DFT results

| Compound | Symmetry | Case | measured | Functional | V/N [Å^3/atom] |
|---|---|---|---|---|---|
| LaIrSi₃ | I4mm, #107 | - | volume 18.04 Å³/atom (diffraction) | AM05 | 17.7 |
| ZrF2 | I4/mmm | - | - | PET-OMat-S (machine-learned potential) | 13.8 |
| AlBAs2 | R3m | - | - | MACE-MPA-0 (machine-learned potential) | 18.9 |
| hcp Mg | P63/mmc | +1.5% biaxial strain in the (10-10) plane | unstrained Mg (P63/mmc): volume 23.24 Å³/atom (diffraction) | PBE | 23.1 |